Simulation summary

## L12 Ag$_3$In
MACE-MPA-0 (machine-learned potential) results
lowest optical phonon frequency at Γ (imaginary shown as negative): 81.96 cm-1

## Ca$_2$ZnO$_3$ in P-6m2
optB86b-vdW results
CBM effective mass: 0.34 m_e

## Cd8Se3Te5 in Pm, -3.6% uniaxial strain along [010]
r²SCAN results
lattice constant a: 7.965 Å
length of lattice vector b: 4.367 Å
c-axis length: 15.08 Å
volumetric mass density: 5.687 g cm⁻³
mean nearest-neighbour distance: 2.718 Å
d$_{min}$(Te–first shell): 2.789 Å

## SrPbO$_3$ (strontium plumbate) in I4/mcm
PBE results
relative energy vs. the Cmcm polymorph: 21.80 meV atom⁻¹

## SiGe in Pmma, +1% biaxial strain in the (001) plane, other dimensions held
Tersoff (force field) results
remark: without LO-TO splitting
ω$_{max}$(Γ): 497 cm-1
experiment: Si0.5Ge0.5 (diamond-type random alloy, Fd-3m): highest zone-centre phonon = 490 cm⁻¹ (film, 300 K, Raman scattering)

## CoNi in Fd-3m
BLYP results
magnetic moment: 1.11 μB/atom
experiment: Co0.5Ni0.5 (alloy, fcc, Fm-3m): saturation moment per atom = 1.173 μB (298 K)

## MgCdZn$_2$S$_4$ in P3m1, +0.5% biaxial strain in the (0001) plane
HSE06@PBE results
calculated lowest direct band-gap energy E$_{dir}$: 2.901 eV

## K2SnGeCl6 in P4/mmm
PBEsol results
V/N: 30.3 A^3/atom

## WMo$_3$S$_6$Se$_2$ in Cm
PBE results
remark: doubtful
CBM effective mass: 0.60 m_e

## LaYAl2O6 in I-42m, -1.5% biaxial strain in the (001) plane
PBEsol results
m$_h$* (harmonic average over directions): 0.992 m_e
E(ε) − E(0): 5.664 meV atom⁻¹
average in-plane stress (σ$_{xx}$ + σ$_{yy}$)/2 (tensile > 0): -5.705 GPa

## CdZnTe$_2$ in P3m1
GW (G0W0@PBEsol) results
calculated lowest direct band-gap energy E$_{dir}$: 1.279 eV

## PbHfSb2S2 in P4mm
HSE06 results
calculated E$_g$: 0.00 eV

## TiSn$_3$Se$_8$ in P-3m1
PBE+D3(BJ) results
formation enthalpy: -0.53 eV/atom

## MgZn$_4$S$_5$ in R3m
PBE results
lattice constant a: 3.881 Å
c-axis length: 47.70 Å
volumetric mass density: 3.571 g cm⁻³
mean nearest-neighbour distance: 2.366 Å
d$_{min}$(Mg–first shell): 2.411 Å
longest Mg–neighbour distance in the first coordination sphere: 2.468 Å

## Mg$_3$Se$_2$Te in P-3m1
PET-OMat-S (machine-learned potential) results
V/N: 22.8 A^3/atom

## rock-salt lutetium monosulfide
WC results
mean density of states in a window of roughly ±0.2 eV centred on E$_F$: 0.427 states/eV per atom
mean Fermi velocity ⟨v$_F$⟩: 9.125 10⁵ m/s

## Gd$_4$Ni$_3$C$_5$ in C2/m
PBE+U results
V/N: 15.2 A^3/atom

## ScNbSi$_2$ in Pmc2$_1$
PBE results
V/N: 16.4 A^3/atom

## Lu (lutetium) in P6$_3$/mmc, -0.75% uniaxial strain along [0001]
PET-OMAD-S (machine-learned potential) results
lowest optical phonon frequency at Γ (imaginary shown as negative): 66.28 cm-1

## BaSrCl$_4$ in P4/mmm
LDA results
remark: without LO-TO splitting
ω$_{max}$(Γ): 217 cm-1

## Li$_2$BiNbO$_6$ in R-3, +0.5% biaxial strain in the (0001) plane
PBE results
V/N: 11.6 A^3/atom

## Cs$_2$TlBiCl$_6$ in Fm-3m
SCAN results
calculated E$_g$: 2.11 eV

## NbSi$_3$C$_2$Ge$_2$ in P3m1
GFN1-xTB (tight binding) results
compression modulus: 97 GPa

## Li$_2$TaSbO$_6$ in P4/m
PBE results
G$_{VRH}$: 98.75 GPa
VRH-averaged elastic modulus E: 243.4 GPa
C$_{11}$: 245.0 GPa
C$_{12}$: 120.5 GPa
C$_{13}$: 51.39 GPa

## rock-salt aluminum nitride
PBEsol results
volumetric mass density: 4.101 g cm⁻³
mean nearest-neighbour distance: 2.025 Å
lattice constant a: 4.049 Å
mean distance between the nitrogen site and the 6 closest atoms: 2.025 Å
experiment: a = 4.045 Å (powder); AlN (wurtzite, P63mc): density = 3.26 g/cm³ (300 K)

## AgInTe$_2$ (silver indium telluride) in R3m
rSCAN results
mean density of states in a window of roughly ±0.2 eV centred on E$_F$: 0.150 states/eV per atom

## Y$_3$Mn$_6$NiC$_2$ in P6$_3$/mmc
PBE results
largest local spin magnetic moment μ$_{spin}$: 2.130 μB

## HfF$_2$I$_2$ in Cmmm
PBE+D3(BJ) results
V/N: 30.9 A^3/atom

## MgSnS$_2$, sheet
r²SCAN results
CBM effective mass: 0.29 m_e

## CdZnP2S6 in C2, +2% biaxial strain in the (001) plane
PBE+D3(BJ) results
E(ε) − E(0): 6.422 meV atom⁻¹
average in-plane stress (σ$_{xx}$ + σ$_{yy}$)/2 (tensile > 0): 2.588 GPa

## LiPrTl2 in R-3m, -3.6% biaxial strain in the (10-10) plane, other dimensions held
PBE results
mean density of states in a window of roughly ±0.4 eV centred on E$_F$: 1.593 states/eV per atom
largest local spin magnetic moment μ$_{spin}$: 2.115 μB
E(ε) − E(0): 39.81 meV atom⁻¹
average in-plane stress (σ$_{xx}$ + σ$_{yy}$)/2 (tensile > 0): -3.401 GPa

## ScInN$_2$ in R-3m, -1.5% uniaxial strain along [0001]
r²SCAN results
V/N: 11.9 A^3/atom